DFT results

1. Nb2Ta2Ti2C3 [C2/m], -1.5% uniaxial deformation along [100]: DFT (r2SCAN) density of states N(E) averaged over approximately EF ± 0.2 eV 0.423 states/eV per atom, E_strain 1.159 meV atom⁻¹, σ (uniaxial, tension positive) -1.966 GPa
2. Ta3ZrC4 [C2/m]: DFT (PBEsol) density of states N(E) averaged over approximately EF ± 0.2 eV 0.295 states/eV per atom
3. Ni2RhIr7 [P3m1], +3% uniaxial deformation along [0001]: DFT (r2SCAN) (remark: doubtful: the average over energy may be far from the value at the Fermi level itself, and can even change the other way) density of states N(E) averaged over approximately EF ± 0.2 eV 1.416 states/eV per atom
4. AlFeLa2O6 [Fm-3m]: r2SCAN+rVV10 (remark: doubtful: the run may have ended in a false, metastable or unconverged electronic or spin state) density of states N(E) averaged over approximately EF ± 0.2 eV 0.703 states/eV per atom, spin polarisation in the vicinity of the Fermi level -52.26 %, highest spin moment of any atom 2.157 μ_B
5. AuPd5P [P4/mmm]: MS-PBEl density of states N(E) averaged over approximately EF ± 0.2 eV 0.494 states/eV per atom
6. Ag2ScCaGe2 [P-3m1]: DFT (r2SCAN) density of states N(E) averaged over approximately EF ± 0.2 eV 0.396 states/eV per atom
7. Mn2P [I4/mcm]: MS2 density of states N(E) averaged over approximately EF ± 0.2 eV 0.932 states/eV per atom
8. Sr2Zn3Al5 [P-4m2], -3% biaxial strain in the (110) plane: LAK (remark: doubtful) density of states N(E) averaged over approximately EF ± 0.2 eV 0.313 states/eV per atom
9. La4Ge2SSe [Cmmm], pressure: 1 GPa: DFT (r2SCAN) density of states N(E) averaged over approximately EF ± 0.2 eV 0.244 states/eV per atom
10. Pd3Au2AgPb2 [Amm2], on the lattice of Ni3Au2AgPb2: DFT (r2SCAN) density of states N(E) averaged over approximately EF ± 0.2 eV 0.367 states/eV per atom
11. Heusler InPd2Mn, biaxial ε∥ = +1%, (001) plane: SCAN+rVV10 density of states N(E) averaged over approximately EF ± 0.2 eV 0.407 states/eV per atom, average electron speed at the Fermi level 8.420 10⁵ m/s, spin polarisation in the vicinity of the Fermi level -17.29 %, highest spin moment of any atom 4.152 μ_B; vs experiment: unstrained InPd2Mn (Fm-3m): ordered moment = 4.3 μB (powder, for Mn, neutron diffraction)
12. Zn3CuS4 [P-43m], +3% uniaxial strain along [111], other dimensions held: DFT (r2SCAN) density of states N(E) averaged over approximately EF ± 0.2 eV 0.646 states/eV per atom, E_strain 6.792 meV atom⁻¹, σ (uniaxial, tension positive) 3.765 GPa
13. NiPtBa4 [C2/m]: BEEF-vdW density of states N(E) averaged over approximately EF ± 0.2 eV 0.522 states/eV per atom
14. MgSnSTe [P4/mmm], at 2 GPa: DFT (LDA) density of states N(E) averaged over approximately EF ± 0.2 eV 0.061 states/eV per atom
15. ZnNiFe2N [P4/mmm]: DFT (r2SCAN) density of states N(E) averaged over approximately EF ± 0.2 eV 0.419 states/eV per atom, spin polarisation in the vicinity of the Fermi level -64.14 %, highest spin moment of any atom 2.441 μ_B
16. Mo2TaSi2C5 [P3m1]: hybrid DFT (HSE06) density of states N(E) averaged over approximately EF ± 0.2 eV 0.335 states/eV per atom